## C6H6AlIO2 [P-1, No. 2], at 0.5 GPa
HSE06+D3 results
V/N: 11.9 Å³/atom

## Ru2Hf2C3 [C2/m, No. 12], +1.5% uniaxial strain along [001]
r2SCAN meta-GGA results
V/N: 12.5 Å³/atom

## ordered Ta1.5Nb0.5O5 [Cm, No. 8], at 4 GPa
r2SCAN meta-GGA results
V/N: 13.6 Å³/atom

## orthorhombic I
DFT-LDA results
V/N: 34.8 Å³/atom
experimental value: volume = 42.63 Å³/atom (diffraction)

## ordered Hg0.75Zn0.25Te [Pc, No. 7]
WC results
V/N: 32.2 Å³/atom

## ordered In0.25Ga0.75P [P3m1, No. 156], -2% biaxial strain in the (10-10) plane
r2SCAN+rVV10 results
V/N: 20.8 Å³/atom

## CsYS2 [R-3m, No. 166]
MACE-MPA-0 (machine-learned potential) results
V/N: 29.5 Å³/atom

## Ga2AlB2As5 [Cm, No. 8]
MACE-MPA-0 (machine-learned potential) results
V/N: 19.4 Å³/atom

## Zn2CuGaSe4 [Amm2, No. 38]
DFT (PBEsol) results
V/N: 22.1 Å³/atom

## Ta3Cu5 [Cmmm, No. 65]
PET-OMat-S (machine-learned potential) results
remark: doubtful: it relaxed to a cell whose proportions differ from the given one's by over 8%
V/N: 14.4 Å³/atom

## Fe2P2O7 [C2/m], +0.5% uniaxial strain along [010]
DFT (PBEsol) results
V/N: 10.9 Å³/atom
experimental value: unstrained Fe2P2O7 (P21/c): volume = 10.37 Å³/atom (296 K, diffraction)

## TaWN2 [Imm2]
HISS results
V/N: 10.2 Å³/atom

## TaMo2Se4Te2 [P3m1, No. 156]
r2SCAN+D3(BJ) results
V/N: 23.0 Å³/atom

## La2Au6Si [P-3m1, No. 164]
DFT (PBEsol) results
V/N: 20.5 Å³/atom

## α-ThSi2-type CaSi2
r2SCAN meta-GGA results
V/N: 20.5 Å³/atom
experimental value: CaSi2 (P-3m1): volume = 22.25 Å³/atom (diffraction)

## ordered Pd4Ga3Sn0.5Ge0.5 [R3, No. 146], +0.5% biaxial strain in the (0001) plane
BEEF-vdW results
V/N: 16.3 Å³/atom

## CdSnAs2 [Ama2, No. 40]
SevenNet-l3i5 (machine-learned potential) results
V/N: 29.7 Å³/atom

## Pb3SnSe4 [R-3m, No. 166]
DFT (PBEsol) results
V/N: 27.9 Å³/atom

## Pd2In [C2/m, No. 12]
DFT (PBEsol) results
V/N: 16.1 Å³/atom

## CrFe4Rh [F-43m, No. 216], +2.25% biaxial strain in the (001) plane
SevenNet-0 (machine-learned potential) results
V/N: 11.7 Å³/atom

## In2AlP2Sb [P-3m1, No. 164]
PET-OMat-S (machine-learned potential) results
V/N: 21.9 Å³/atom

## HgZn6Se7 [R3m]
r2SCAN+SOC results
V/N: 23.6 Å³/atom

## HfTiNbGa [P4mm, No. 99]
DFT-LDA results
V/N: 16.8 Å³/atom

## La2Pd2Tl [P4/mbm, No. 127], at 4.5 GPa
r2SCAN meta-GGA results
V/N: 23.8 Å³/atom

## CrCo5 [Cmmm, No. 65]
MEAM (force field) results
V/N: 11.1 Å³/atom

## Y2ZrO3 [P-3m1, No. 164]
MACE-MPA-0 (machine-learned potential) results
V/N: 13.8 Å³/atom

## Ti2SnN [P6_3/mmc, No. 194]
r2SCAN meta-GGA results
V/N: 14.5 Å³/atom

## Gd2O3 [P63/mmc]
LC-ωPBE results
V/N: 16.0 Å³/atom
experimental value: Gd2O3 (Ia-3): volume = 15.70 Å³/atom (diffraction)

## Fe4Ir2GaSi [P-4m2, No. 115]
HSEsol results
V/N: 12.7 Å³/atom

## CuAuAl2Se4 [I-4, No. 82]
DFT (PBEsol) results
V/N: 22.5 Å³/atom

## ordered Sr0.25Ca0.75Po [Pm-3m, No. 221]
PET-MAD-S 1.6 (machine-learned potential) results
V/N: 35.9 Å³/atom

## IrRuRh4Ni2Al8 [Imm2, No. 44]
DFT (PBEsol) results
V/N: 13.0 Å³/atom